Calculated properties

Crystal & Symmetry & Theory & Volume [Å³/atom] & experimental value \\
\hline
monoclinic Ge1 Rb2 S3 & C2/m & DFT-PBE & 32.3 & volume = 30.40 Å³/atom (296 K, diffraction) \\